Calculated properties

| compound | space group | case | functional | result | expt. |
|---|---|---|---|---|---|
| TaLi2SbO6 | P4/m | - | PET-OMat-S (machine-learned potential) | shear modulus (Hill average) 97.99 GPa; Young's modulus (Hill average) 241.7 GPa; elastic constant C11 244.0 GPa; elastic constant C12 120.9 GPa; elastic constant C13 50.81 GPa; elastic constant C33 443.5 GPa | - |
| TaLi2PO6 | P4/m | - | PET-OMat-S (machine-learned potential) | shear modulus (Hill average) 129.9 GPa; Young's modulus (Hill average) 314.4 GPa; elastic constant C11 327.4 GPa; elastic constant C12 130.8 GPa; elastic constant C13 72.43 GPa; elastic constant C33 422.7 GPa | - |
| Ru2W3Si10 | C2/m | - | PET-OMat-S (machine-learned potential) | shear modulus (Hill average) 122.1 GPa; Young's modulus (Hill average) 302.8 GPa; Poisson's ratio (Hill average) 0.240; longitudinal speed of sound in a polycrystal 6.498 km/s; transverse speed of sound in a polycrystal 3.801 km/s; elastic Debye temperature 526.3 K | - |
| gamma-Ge3N4 | Fd-3m | - | PET-OMAD-S (machine-learned potential) | shear modulus (Hill average) 157.1 GPa; Young's modulus (Hill average) 380.3 GPa; elastic constant C11 358.6 GPa; elastic constant C12 149.0 GPa; elastic constant C44 206.0 GPa | shear modulus 188 GPa (laser ultrasonics) |
| TaSrSbO6 | F-43m | - | SevenNet-0+D3(BJ) (machine-learned potential) | shear modulus (Hill average) 104.9 GPa; Young's modulus (Hill average) 265.3 GPa; elastic constant C11 403.6 GPa; elastic constant C12 80.34 GPa; elastic constant C44 77.97 GPa; Poisson's ratio (Hill average) 0.265 | - |
| AlGa2ScO6 | R3 | - | SevenNet-l3i5 (machine-learned potential) | shear modulus (Hill average) 84.76 GPa; Young's modulus (Hill average) 221.6 GPa; elastic constant C11 342.0 GPa; elastic constant C12 159.9 GPa; elastic constant C13 109.9 GPa; elastic constant C33 293.1 GPa | - |
| InPdAu2 | Pmmm | - | PET-OMat-S (machine-learned potential) | shear modulus (Hill average) 25.72 GPa; Young's modulus (Hill average) 72.14 GPa; Poisson's ratio (Hill average) 0.402; longitudinal speed of sound in a polycrystal 3.329 km/s; transverse speed of sound in a polycrystal 1.346 km/s; elastic Debye temperature 173.2 K | - |
| AlSc2N3 | P-3m1 | - | optB86b-vdW | shear modulus (Hill average) 155.1 GPa; Young's modulus (Hill average) 377.0 GPa; elastic constant C11 442.4 GPa; elastic constant C12 122.7 GPa; elastic constant C13 94.86 GPa | - |
| HfMgAs2 | I-42d | - | PET-OMat-S (machine-learned potential) | shear modulus (Hill average) 14.46 GPa; Young's modulus (Hill average) 39.82 GPa; elastic constant C11 70.21 GPa; elastic constant C12 44.79 GPa; elastic constant C13 47.08 GPa; elastic constant C33 68.26 GPa | - |
| ZnN4H8Br2 | C2/m | - | PET-MAD-S 1.6 (machine-learned potential) | shear modulus (Hill average) 13.29 GPa; Young's modulus (Hill average) 33.62 GPa; Poisson's ratio (Hill average) 0.265; longitudinal speed of sound in a polycrystal 3.686 km/s; transverse speed of sound in a polycrystal 2.084 km/s; elastic Debye temperature 315.4 K | - |
| InSb | - | - | DFT (PBE) | shear modulus (Hill average) 19.60 GPa; Young's modulus (Hill average) 50.15 GPa; elastic constant C11 55.37 GPa; elastic constant C12 29.15 GPa; elastic constant C44 25.66 GPa; Poisson's ratio (Hill average) 0.279 | shear modulus 22.1 GPa (isotropic average of measured elastic constants), Young's modulus 61.9 GPa (zincblende, isotropic polycrystal average), C11 67.2 GPa (ZnS type, single crystal, adiabatic), C12 36.65 GPa (zincblende, single crystal, 298 K), C44 30.2 GPa (cubic ZnS structure), Poisson's ratio 0.27 (sphalerite) |
| wurtzite SiGe | P63mc | started as wurtzite | DFT (PBE) | shear modulus (Hill average) 55.04 GPa; Young's modulus (Hill average) 132.6 GPa; elastic constant C11 157.1 GPa; elastic constant C12 40.15 GPa; elastic constant C13 25.08 GPa | - |